Hf2Ti2CN3 in Cm, (001) in-plane biaxial strain of +0.8%
functional: revTPSS
theoretical band gap: 0.00 eV

Pb4SiIBr3 in P-43m
functional: DFT-LDA
mean atomic volume: 37.9 Å3/atom

TiSSe, sheet, +2.4% uniaxial strain in its plane, at right angles to a shortest lattice vector, other dimensions held
functional: PET-OMat-S (machine-learned potential)
energy relative to the unstrained structure: 3.801 meV per atom
uniaxial membrane stress (negative in compression): 1.428 N/m

Hg2Mg4Se5Te in P3m1
functional: SevenNet-l3i5 (machine-learned potential)
softest optical mode frequency at q = 0 (negative if unstable): 18.71 cm⁻¹

Mo4N3 in I4/mmm, at 4 GPa
functional: DFT (PBEsol)
mean atomic volume: 10.6 Å3/atom

Zn5HgTe6 in P3m1
functional: Stillinger-Weber (force field)
mean atomic volume: 29.2 Å3/atom

SnSTe in P-6m2
functional: DFT-LDA
N(E) within ~0.2 eV of EF: 0.431 states/eV per atom

SiS2 in P2_1/c
functional: DFT-LDA
remark: doubtful: it includes the strain energy of another functional's geometry
structural energy difference relative to the Ibam form: -14.99 meV per atom

ordered Hf0.5Zr0.5Ge0.5Si0.5O4 in I-4
functional: DFT (PBE)
lattice parameter a: 4.831 Å
unit-cell edge length c: 10.61 Å
D_calc: 6.685 g/cm^3
average nearest-neighbor distance ⟨dNN⟩: 1.799 Å

zinc-blende AlP in F-43m
functional: DFT (PBE)
bulk modulus B0: 83 GPa
experimental value: bulk modulus = 95 GPa

LiAlHf2O6 in Pmm2
functional: LAK
remark: doubtful
hole conductivity effective mass (directional harmonic mean): 1.919 mₑ

beta-H2NiO2
functional: LDA+U
elastic tensor component C44: 43.52 GPa
largest atomic spin magnetic moment: 1.679 Bohr magnetons
νH: 0.252
experimental value: ordered moment = 2 μB (beta, brucite type, powder, for Ni, neutron diffraction)

fcc Ca in Fm-3m
functional: r2SCAN meta-GGA
mean atomic volume: 43.2 Å3/atom
experimental value: volume = 43.63 Å³/atom (299 K, diffraction)

Li8WO6 in R-3
functional: r2SCAN meta-GGA
remark: doubtful
N(E) within ~0.4 eV of EF: 0.434 states/eV per atom

GeSi2 in Imma, at 4.5 GPa
functional: PET-OMat-S (machine-learned potential)
softest optical mode frequency at q = 0 (negative if unstable): 96.89 cm⁻¹

Ni4AgCuSn2 in R-3m, +1.6% biaxial strain in the (0001) plane, other dimensions held
functional: PET-OMat-S (machine-learned potential)
energy relative to the unstrained structure: 7.135 meV per atom
half-trace of the in-plane stress tensor (compression negative): 4.872 GPa

ordered Sb2S1.5Se1.5 in P2/m
functional: PET-OMAD-S+D3(BJ) (machine-learned potential)
modulus of rigidity (Hill average): 16.84 GPa
Young's modulus (Voigt–Reuss–Hill average): 44.92 GPa

CaHfH6 in R-3m
functional: PET-OMat-S (machine-learned potential)
enthalpy of formation: -0.31 eV/atom

ordered CoGe0.25Si0.75 in R3, +0.5% uniaxial deformation along [0001]
functional: MACE-MPA-0 (machine-learned potential)
softest optical mode frequency at q = 0 (negative if unstable): 162.7 cm⁻¹

δ-WN in P-6m2
functional: optB88-vdW
N(E) within ~0.2 eV of EF: 0.524 states/eV per atom
average electron speed at the Fermi level: 6.916 10⁵ m/s

CoAgAl2 in P4/mmm, (001) in-plane biaxial strain of -1.2%
functional: PET-OMat-S (machine-learned potential)
mean atomic volume: 14.1 Å3/atom

YScPb in I4/mmm
functional: PET-OMat-S (machine-learned potential)
elastic tensor component C44: 31.85 GPa

white tin (Sn)
functional: DFT (PBE)
ρλ figure of merit for basal-plane transport: 7.841 10⁻¹⁶ Ω m²
ρλ figure of merit for c-axis transport: 9.253 10⁻¹⁶ Ω m²

ordered Ba0.5Sr0.5TiO3 in P4/mmm
functional: PBEsol+U
remark: doubtful
hole conductivity effective mass (directional harmonic mean): 1.115 mₑ

Zr2Ta2TiSe10 in P3m1
functional: rev-vdW-DF2
D_calc: 6.674 g/cm^3
average nearest-neighbor distance ⟨dNN⟩: 2.632 Å
lattice parameter a: 3.594 Å
unit-cell edge length c: 30.74 Å
mean distance between the zirconium site and the 6 closest atoms: 2.668 Å

TiWN2 in R-3m
functional: DFT (PBEsol)
lattice parameter a: 2.980 Å
unit-cell edge length c: 15.03 Å
D_calc: 11.20 g/cm^3
average nearest-neighbor distance ⟨dNN⟩: 2.112 Å
min. Ti–1NN distance: 2.095 Å
longest Ti bond length in the first coordination shell: 2.095 Å

CuGaO2 in Cmc21
functional: rev-vdW-DF2
remark: doubtful
N(E) within ~0.2 eV of EF: 0.136 states/eV per atom

hexagonal GaP, (0001) in-plane biaxial strain of -0.75%
functional: DFT (PBE)
energy relative to the unstrained structure: 1.518 meV per atom
half-trace of the in-plane stress tensor (compression negative): -1.447 GPa

BaTeO4 in F-43m
functional: DFT (PBEsol)
softest optical mode frequency at q = 0 (negative if unstable): -199.9 cm⁻¹

CsInO2 in P63/mmc, at 8 GPa
functional: DFT (PBE)
effective mass of electrons: 0.30 mₑ

2H-WSe2, (0001)-plane biaxial strain: +4.5%, cell clamped out of plane
functional: PBE+D3(BJ)
softest optical mode frequency at q = 0 (negative if unstable): 21.84 cm⁻¹

NbWMo2S8 in P-6m2
functional: rVV10
lattice parameter a: 3.255 Å
unit-cell edge length c: 24.71 Å
D_calc: 5.309 g/cm^3
average nearest-neighbor distance ⟨dNN⟩: 2.454 Å